crystal & space group & system & experiment & method & remark & result \\
\hline
RaYInO₄ & #29 & - & - & HSE06, of the electrons alone, at long wavelengths & - & real part of the refractive index 1.975; birefringence magnitude 0.031 \\
LaIrSn(112̄0) surface & #189 & - & - & r²SCAN & - & surface formation energy 1.1 J m⁻² \\
SrPd₂As₂(104) surface & #139 & - & - & r²SCAN & - & surface formation energy 0.7 J m⁻² \\
ferroelectric orthorhombic zirconium dioxide(110) surface & - & - & ZrO2 (amorphous): mean surface energy = 0.7 J/m² (surface enthalpy, derived from calorimetric data) & r2SCAN+rVV10 & - & surface formation energy 1.9 J m⁻² \\
TlY₂CuSe₄ & #63 & - & - & HSE06 & - & birefringence Δn (λ = 248 nm, HSE06 bands) 0.497; real part of the complex refractive index at 248 nm from HSE06 bands 2.81 \\
Ta₅W & #12 & - & - & r²SCAN & - & bulk modulus B_0 216 GPa \\
CuCd₃ & #136 & - & - & r²SCAN & - & net spin moment 0.0 Bohr magnetons per atom \\
BaGeTeO₆ & #188 & - & - & a fit to the RPA's screening (on r2SCAN's bands) & - & screening wave vector 1.38 Å⁻¹ \\
NaGdGeO₄ & #62 & - & - & r²SCAN & - & bulk modulus B_0 91 GPa \\
Mg₂VO₃ & #164 & - & - & r²SCAN & - & D_calc 4.32 g cm⁻³; ΔE vs. competing phases 12 meV/atom; crystal binding energy relative to isolated atoms 5.49 eV/atom \\
Sm3(BO3)S3 & P-1 & - & - & r²SCAN & - & phonon thermal conductivity κ_ph in the direction where it is highest, from the Boltzmann equation with r2SCAN at room temperature 3.75 W/mK \\
ZrSnTe & #129 & - & - & r²SCAN & - & ω_p,mid/ω_p,max (principal values) 1; flat-surface solar absorptance 52 %; visible light transmission (VLT) at 200 nm film thickness 0.00 %; Q_LSP (−ε′/ε″) at 555 nm 0.00; spectral reflectance at 555 nm 49 %; ΔR between polarizations at 555 nm 2 points \\
Bi₂Se₂S & #62 & - & - & r2SCAN+rVV10 & - & E_f -0.4 eV/atom \\
LiTi₄O₈ & #8 & - & - & r2SCAN, with independent particles & - & k (film, λ = 248 nm) 1.40; refractive index n of the film at 248 nm 2.59 \\
kesterite copper zinc germanium sulfide & #82 & temperature: 300, bands: hse06, carriers: electrons, doping: 19 & - & AMSET without the carriers' screening of phonons (r2SCAN's bands fitted to HSE06's, with spin-orbit coupling) & - & electron mobility at room temperature (AMSET) 526 cm²/Vs; μ_e (AMSET, 300 K, second-best axis) 517 cm²/Vs; fraction of electron scattering due to polar phonons in the pure crystal at room temperature 92 %; Fröhlich scattering rate for electrons in the pristine material at room temperature 12.9 per ps; μ_e (n = 10¹⁹ cm⁻³, 300 K, AMSET) 178 cm²/Vs; electron conductivity σ_n at room temperature (10¹⁹ electrons/cm³, AMSET) 285 S/cm \\
CuGeAsS & #31 & - & - & DD-RSH-CAM with spin-orbit coupling & - & theoretical band gap E_g 1.0 eV \\
BaSr5O6 & C2/m & - & - & r²SCAN & - & E_f -2.9 eV/atom \\
AgZn₂AlS₄ & #82 & - & - & r²SCAN & - & volume 20 Å3/atom \\
CaZnSeS & #156 & - & - & HSE06 & - & theoretical band gap E_g 2.6 eV \\
bismuth pyrotitanate (Bi₂Ti₂O₇) & #227 & - & - & G₀W₀@r2SCAN (with r2SCAN's spin-orbit coupling added) & - & theoretical min. direct gap (G0W0, incl. SOC) 3.60 eV; theoretical G0W0+SOC direct–fundamental gap difference 0.00 eV \\
Bi₂Ge₃O₉ & #176 & temperature: 300, mass of: Ge, mass: 28.1 & - & Boltzmann equation in r2SCAN, with Ge's mass set to 28.1 & - & off-diagonal share of the phonon thermal conductivity at room temperature from r2SCAN Boltzmann transport with one atomic species assigned a different mass 34.13 %; 4-phonon to total scattering rate ratio τ_4ph⁻¹/τ_tot⁻¹ for heat-carrying modes with one element's mass rescaled (phonon BTE, r2SCAN, 300 K) 20.4 %; κ-weighted median phonon MFP at room temperature with mass substitution on one element (Boltzmann transport, r2SCAN meta-GGA) 14.3 nm; BTE-calculated LTC along the a axis at room temperature using r2SCAN with one element assigned a different mass 1.08 W/mK; κ_L along b at room temperature (r2SCAN, phonon BTE, modified mass for one element) 1.08 W/mK; phonon thermal conductivity in the c direction at room temperature from the BTE with r2SCAN force constants and one element assigned a different mass 1.07 W/mK \\
Nd5Co21B4 & P6/mmm & - & saturation moment per atom = 1.037 μB (saturation magnetization) & r²SCAN & 4f moments left out; the magnetic order is undecided & site magnetic moment (max.) 1.92 μB; saturation magnetization 0.76 T; absolute value of the spin polarization at E_F 59 % \\
ZrAg₂ & #139 & - & - & r²SCAN & - & D_calc 8.99 g cm⁻³; ΔE vs. competing phases 35 meV/atom; crystal binding energy relative to isolated atoms 3.85 eV/atom; D(E_F) 0.29 per eV per atom \\
Y3ZrO6 & R-3 & - & - & HSE06 & - & theoretical band gap E_g 0.4 eV \\
NaCl-type praseodymium bismuthide & - & - & - & r2SCAN+rVV10 & - & elastic shear modulus 33 GPa; Young's modulus of elasticity 83 GPa \\
A15 Mo3Sn & Pm-3n & - & - & r²SCAN & - & photon-energy span of the hyperbolic band 0.00 eV; CIELAB chroma C*_ab 3; CIELAB lightness 82.4; a* -3; color coordinate b* 1; lowest plasma energy E_p over electric-field directions 5.38 eV \\
Ta7B4C4 & Immm & - & - & r²SCAN & - & E_f -0.8 eV/atom \\
SrLaFeSnO₆ & #7 & - & - & r2SCAN+U & - & mean free path at which the normalized cumulative κ_ph reaches 0.5 at room temperature in r²SCAN+U BTE calculations 73.0 nm; four-phonon scattering fraction for heat-carrying modes at room temperature from the Boltzmann transport equation with r2SCAN+U 6.5 % \\
ZnIn₂SnP₄ & #82 & - & - & HSE06 & - & smallest HSE06 direct gap between the first and second conduction bands near the band edge (up to 5 eV) 0.65 eV \\
Ta₂Ni₃Se₈ & #55 & - & - & AMSET without the carriers' screening of phonons (r2SCAN's bands fitted to HSE06's, with spin-orbit coupling) & - & AMSET-calculated hole mobility μ_h at room temperature 100 cm²/Vs; AMSET-calculated p-type power factor maximized over carrier concentration at room temperature 23.4 μW/(cm K²); AMSET-predicted Seebeck coefficient α at n_h = 10¹⁹ cm⁻³ and T = 300 K 385 μV K⁻¹; ZT_max (p-type, T = 300 K, κ_ph assumed) 0.57; hole drift mobility along the second-best axis at room temperature from AMSET 85 cm²/Vs; polar optical phonon scattering rate of holes in the pure crystal at room temperature 19.1 per ps \\
Sb4Te3Se3 & Cm & - & - & HSE06+D3 & - & volume 28 Å3/atom \\
kesterite Ag2ZnGeS4 & I-4 & - & - & strained cells' levels (r2SCAN, without spin-orbit coupling) & - & hole deformation potential 2.7 eV \\